Ti₂PtAuIn₂ [P6̄m2]
functional: r2SCAN
energy of formation: -0.5 eV per atom

SrCa₂AgN [P4/mmm]
functional: PBEsol
lowest optical phonon at the zone centre (negative if imaginary): 51.68 cm⁻¹

KRb₃BeP₂ [R3m]
functional: PET-OMat-S (machine-learned potential)
shear modulus (Hill average): 7.53 GPa
Young's modulus (Hill average): 19.42 GPa
highest zone-centre vibration of the computed cell: 836.6 cm⁻¹
energy of mixing from Rb4BeP2 and K4BeP2 in the R-3m structure: 5.734 meV/atom
Poisson's ratio (Hill average): 0.289
longitudinal speed of sound in a polycrystal: 3.238 km/s

Ca₄GeS₅ [I4], at the lattice parameters of Ca₄GeSe₅
functional: PBEsol
calculated band gap: 2.4 eV

LaScGa₂ [P4/mmm], +1% strain along [001], no Poisson relaxation
functional: r²SCAN+SOC
density of states within about 0.2 eV of the Fermi level: 0.562 states/eV per atom
mean Fermi velocity: 4.099 10⁵ m/s
energy relative to the unstrained cell: 0.803 meV/atom
uniaxial stress, positive in tension: 1.183 GPa

Zr₃Hf₂NbN₆ [P3m1], at the lattice parameters of Zr₃Ti₂NbN₆
functional: HSE06
calculated band gap: 0.0 eV

ZrTi3Au4 [P4mm]
functional: HISS
calculated band gap: 0.0 eV

Cs₃RbN₆I₂ [P4]
functional: r2SCAN
density: 3.841 g/cm³
mean distance to the nearest neighbour: 2.319 Å
lattice constant a: 6.503 Å
lattice constant c: 8.404 Å
mean distance from Rb to its 4 nearest neighbours: 3.143 Å
mean distance from Cs to its 4 nearest neighbours: 3.279 Å

Al3P2As [Pmm2]
functional: PBEsol
remark: without LO-TO splitting
top optical phonon: 446 cm⁻¹

Mg4TeSe3 [Pm-3m]
functional: PBEsol
highest zone-centre vibration of the computed cell: 276.4 cm⁻¹
energy of mixing from MgSe and MgTe in the Fm-3m structure: 43.42 meV/atom

Mg₂GeO₄ [Imma]
functional: HSE06
mean electron mass: 0.34 electron masses

PbO₂ [Pnnm], P = 4.5 GPa
functional: AM05
volume: 14 Å³ per atom
measured: PbO2 (P42/mnm) at ambient pressure: volume 13.87 Å³/atom (diffraction)

TiMo₂RuN₄ [P3̄m1]
functional: PBEsol
remark: without LO-TO splitting
top optical phonon: 577 cm⁻¹

Sn₃GeO₈ [Cmmm]
functional: BLYP
volume: 12 Å³ per atom

Ga₃AlN₄ [I4̄2m], (001) biaxial strain, ε = -1.2%
functional: GFN1-xTB (tight binding)
energy relative to the unstrained cell: 1.718 meV/atom
mean in-plane stress, positive in tension: -1.827 GPa

BSeF [Amm2]
functional: PBEsol+D3(BJ)
energy of formation: -1.1 eV per atom

HgGaF₄ [P1̄]
functional: HSE06+D3(BJ)
energy of formation: -2.2 eV per atom

Hg4S3Te [P-4m2]
functional: HSE06
remark: doubtful: it includes the strain energy of another functional's geometry
energy of formation: -0.2 eV per atom

Sn₂GeSSe₅ [P3m1]
functional: r²SCAN+D3(BJ)
lattice constant a: 3.725 Å
lattice constant c: 18.40 Å
density: 5.535 g/cm³
mean distance to the nearest neighbour: 2.637 Å
shortest distance from Sn to its first shell of neighbours: 2.682 Å
longest distance from Sn to its first shell of neighbours: 2.685 Å

ceria (CeO₂), under uniaxial strain of +1.5% in the [001] direction
functional: revTPSS
calculated smallest direct gap: 2.043 eV
measured: unstrained CeO2 (cubic fluorite, Fm-3m): smallest direct gap 3.27 eV (powder, UV-vis absorption)

rhombohedral Al₄C₃ [R3̄m], (112̄0) biaxial strain, ε = +0.75%
functional: LDA
calculated smallest direct gap: 1.959 eV

alpha-NbPd₃, -1.5% (110) biaxial strain, out-of-plane dimension fixed
functional: PBEsol
density of states within about 0.2 eV of the Fermi level: 0.453 states/eV per atom
mean Fermi velocity: 4.677 10⁵ m/s
energy relative to the unstrained cell: 11.73 meV/atom
mean in-plane stress, positive in tension: -8.741 GPa

Ba2FeInO6 [Fm-3m]
functional: HSE06
remark: not the ground state
Poisson's ratio (Hill average): 0.250
longitudinal speed of sound in a polycrystal: 6.127 km/s
transverse speed of sound in a polycrystal: 3.537 km/s
elastic Debye temperature: 496.6 K

HfRu₂Si₂ [I4/mmm]
functional: PBEsol
bulk modulus: 210 GPa

InAl3N2P2 [Cm]
functional: HSE06
energy of formation: -0.5 eV per atom

BeCdZnTe2Se [C2]
functional: PET-OMat-S+D3(BJ) (machine-learned potential)
volume: 26 Å³ per atom

Ti₂VSi₃ [Amm2], (100) biaxial strain, ε = +1.6%
functional: r2SCAN
volume: 14 Å³ per atom

Al2BP2As [I-4m2]
functional: DSH
calculated band gap: 1.6 eV

Pt₂AuZn₃ [P4/mmm], P = 3 GPa
functional: HISS
calculated band gap: 0.0 eV

SrAu₂AgGe [Imm2]
functional: PBEsol
bulk modulus: 81 GPa

CsKH₂ [R3m]
functional: PBEsol
hole mass (harmonic mean over directions): 0.777 m_e
shear modulus (Hill average): 8.02 GPa
Young's modulus (Hill average): 19.73 GPa
elastic constant C11: 22.24 GPa
elastic constant C12: 8.32 GPa

ScZr₃O [Pm3̄m]
functional: r2SCAN
energy of formation: -1.2 eV per atom